DFT results

Measurements on SiO2 (α) find a formation enthalpy of -910.7 kJ/mol (single crystal, 298.15 K, calorimetry). sodalite-type SiO2 was studied in PBE, where its E_f equals -2.77 eV/atom.

Measurements on SrTa2O6 (Pnma) find a volume of 13.12 Å³/atom (diffraction). Within RPBE, SrTa2O6 (P4/mmm) (compare: structure) is found to have a RPBE equilibrium volume of 14.27 A^3/atom and a RPBE formation energy of -2.833 eV/atom.

LiPd2F5 (C2221) was studied in r2SCAN, where its volume per atom equals 12.3 A^3/atom.

orthorhombic BiNbO4 (Cmc2_1, no. 36) was studied in r2SCAN+rVV10, where its E_f equals -2.33 eV/atom.

Cs2SnSb2S6 (P-3) was studied in r2SCAN+rVV10, where its crystal density equals 4.12 g/cm3, its decomposition energy ΔEd (compound minus competing phases) equals -9 meV per atom and its cohesion energy equals 3.45 eV/atom.

Within r2SCAN+U, orthorhombic Mn2SiO4 (Fddd, no. 70) is found to have a net magnetization of 0.00 Bohr magnetons per atom.

Within r2SCAN, ZrSe2S (P21/m) is found to have an E_f of -1.28 eV/atom.

Within r2SCAN, tetragonal FePt2Zn (P4/mmm, no. 123) is found to have a volume per atom of 14.1 A^3/atom.

Within r2SCAN, KTcCuH9 (Amm2) is found to have an E_f of -0.11 eV/atom.

Ti3Fe8Al (P3m1) was studied in r2SCAN, where its volume per atom equals 13.1 A^3/atom.

rhombohedral Na4Ni3F12 (R-3, no. 148) was studied in r2SCAN+U (remark: the magnetic order is undecided), where its net magnetization equals 0.21 Bohr magnetons per atom.

Within r2SCAN, triclinic Cr2O4(OH)·H2O (P1, no. 1) is found to have a net magnetization of 0.00 Bohr magnetons per atom.